- cubic Sn2RhCo3Ti2 (#224): r²SCAN crystal density 8.78 g/cm^3, ΔE vs. competing phases 18 meV atom⁻¹, cohesive energy 4.90 eV/atom, DOS at the Fermi level 0.21 per eV per atom
- Mg2(SO4)S (Pna21): r²SCAN ΔHf -1.94 eV/atom
- orthorhombic BiLaO2 (#66): r2SCAN+rVV10 total magnetic moment per atom 0.00 μB per atom
- triclinic MoHfO5 (#2): r2SCAN+rVV10 cell volume per atom 12.0 Å3/atom
- (021) orthorhombic Re2Mo2H3 surface (#55): GGA-PBEsol surface energy per unit area 2.81 J/m^2
- blossite (copper(II) pyrovanadate): r²SCAN calculated band gap 1.38 eV; vs observed: band gap = 2.13 eV (powder, diffuse reflectance)
- orthorhombic RuZrP2 (#62), spin polarization neglected: r2SCAN+rVV10 cell volume per atom 17.2 Å3/atom
- triclinic ZnYbTlCl7 (#2): r²SCAN cell volume per atom 29.5 Å3/atom
- tetragonal Cu5Ir3 (#129): r²SCAN total magnetic moment per atom 0.00 μB per atom
- tetragonal Ta2CN (#141): r²SCAN ΔHf -0.86 eV/atom
- tetragonal Bi3Ni3Ti2 (#83): r2SCAN+rVV10 largest site-resolved magnetic moment 0.88 μB, net magnetization 0.00 T, absolute value of the spin polarization at EF 0.00 %, energy by which FM order is favored over the best competing order -11 meV per magnetic atom
- orthorhombic Bi2Se5 (#59): r2SCAN+D4 cell volume per atom 32.5 Å3/atom
- orthorhombic ZnBaO (#63): r²SCAN crystal density 6.29 g/cm^3, ΔE vs. competing phases 40 meV atom⁻¹, cohesive energy 3.94 eV/atom, DOS at the Fermi level 0.10 per eV per atom
- monoclinic CuSrS2O6 (#4): HSE06 calculated band gap 1.33 eV
- (10-3) monoclinic MoIrO6 surface (#14): r²SCAN surface energy per unit area 0.59 J/m^2
- monoclinic Zr2SiSe6 (#11): r2SCAN+rVV10 crystal density 4.91 g/cm^3, ΔE vs. competing phases 81 meV atom⁻¹, cohesive energy 4.80 eV/atom